MgGaAl (Imma, no. 74)
functional: AM05
mean atomic volume: 18.4 Å^3/atom

Sc$_{6}$Bi$_{2}$SbS$_{3}$ (C2/m, no. 12), +0.8% uniaxial strain along [010]
functional: HISS
mean atomic volume: 21.6 Å^3/atom

NaLi$_{2}$AcP$_{2}$ (P$\bar{3}$m1, no. 164)
functional: GGA-PBEsol
mean atomic volume: 19.7 Å^3/atom

ordered Ta$_{0.5}$Nb$_{0.5}$Mo$_{2}$ (P$\bar{3}$m1, no. 164)
functional: HISS
mean atomic volume: 16.0 Å^3/atom

Zn$_{3}$HgS$_{3}$Se (Pm, no. 6)
functional: Stillinger-Weber (force field)
mean atomic volume: 21.9 Å^3/atom

ScAgCd$_{2}$ (Fm$\bar{3}$m, no. 225), +1.6% biaxial strain in the (111) plane
functional: HSE
mean atomic volume: 20.5 Å^3/atom

As$_{4}$Se$_{3}$ (R$\bar{3}$m, no. 166), at 3 GPa
functional: rVV10
mean atomic volume: 22.6 Å^3/atom

ilmenite-type MgSiO$_{3}$
functional: r2SCAN+D3(BJ)
mean atomic volume: 8.7 Å^3/atom
experiment: volume = 8.75 Å³/atom (diffraction)

BaSnSeO$_{6}$ (P312, no. 149)
functional: SevenNet-0+D3(BJ) (machine-learned potential)
mean atomic volume: 15.2 Å^3/atom

Ag$_{2}$GeTe$_{3}$ (Cmc2$_{1}$, no. 36)
functional: vdW-DF2
mean atomic volume: 35.8 Å^3/atom

La3AlO (Pm-3m)
functional: PET-OMAD-S (machine-learned potential)
mean atomic volume: 25.1 Å^3/atom

In$_{2}$Ga$_{2}$AsSbP$_{2}$ (Pm, no. 6)
functional: MS2
mean atomic volume: 25.5 Å^3/atom

In$_{7}$Zn$_{2}$ (P$\bar{3}$1m, no. 162)
functional: HSE12s
mean atomic volume: 24.4 Å^3/atom

Rb$_{4}$KAgTe$_{2}$H$_{2}$ (I4/mmm, no. 139)
functional: r²SCAN
mean atomic volume: 31.7 Å^3/atom

TlCdFBr$_{2}$ (P2$_{1}$/m, no. 11), +1% biaxial strain in the (001) plane
functional: vdW-DF-cx
mean atomic volume: 27.1 Å^3/atom

Co$_{7}$Al (Fm$\bar{3}$m, no. 225), +1.5% uniaxial strain along [001]
functional: PET-OMat-S (machine-learned potential)
mean atomic volume: 11.1 Å^3/atom

hexagonal Li$_{3}$Sb
functional: r²SCAN
remark: doubtful: the cell isn't fully relaxed
mean atomic volume: 19.7 Å^3/atom
experiment: volume = 19.88 Å³/atom (diffraction)

MnAl (Pm$\bar{3}$m, no. 221)
functional: HSE
mean atomic volume: 14.9 Å^3/atom

ordered Ge$_{0.5}$Si$_{0.5}$C (R3m, no. 160), +1% uniaxial strain along [0001]
functional: PET-OMAD-S (machine-learned potential)
mean atomic volume: 11.6 Å^3/atom

Ta$_{4}$AuIn$_{3}$ (P4/mmm, no. 123)
functional: HSE
mean atomic volume: 18.8 Å^3/atom

BaPdInGa (R3m, no. 160)
functional: r2SCAN+SOC
mean atomic volume: 27.0 Å^3/atom

La3In2 (Immm), -1.2% biaxial strain in the (010) plane
functional: GGA-PBEsol
mean atomic volume: 30.1 Å^3/atom

GaAlS$_{2}$Se (Cm, no. 8), +1% biaxial strain in the (100) plane
functional: rVV10
mean atomic volume: 23.7 Å^3/atom

IrRhPt$_{10}$ (I4/mmm, no. 139), at 1.5 GPa
functional: SG4
mean atomic volume: 14.7 Å^3/atom

HgMg$_{3}$S$_{2}$Te$_{2}$ (P3m1, no. 156)
functional: LDA
mean atomic volume: 27.2 Å^3/atom

LuSbO$_{4}$ (I4$_{1}$/a, no. 88)
functional: HSE
mean atomic volume: 12.1 Å^3/atom

BeCdO$_{2}$ (I$\bar{4}$2d, no. 122), at 12 GPa
functional: GGA-PBEsol
mean atomic volume: 9.6 Å^3/atom

Ti$_{3}$Te (Pm$\bar{3}$m, no. 221)
functional: LDA
mean atomic volume: 16.6 Å^3/atom

Sn$_{2}$PbSi (P$\bar{6}$m2, no. 187), -2% uniaxial strain along [0001]
functional: GGA-PBEsol
mean atomic volume: 31.7 Å^3/atom

Cu$_{2}$Si (Fm$\bar{3}$m, no. 225)
functional: WC
mean atomic volume: 13.7 Å^3/atom

K$_{2}$HgGeSe$_{4}$ (I$\bar{4}$2m, no. 121)
functional: r²SCAN
mean atomic volume: 28.0 Å^3/atom

GaSbO$_{4}$ (P2$_{1}$/c, no. 14)
functional: MACE-MPA-0 (machine-learned potential)
mean atomic volume: 11.2 Å^3/atom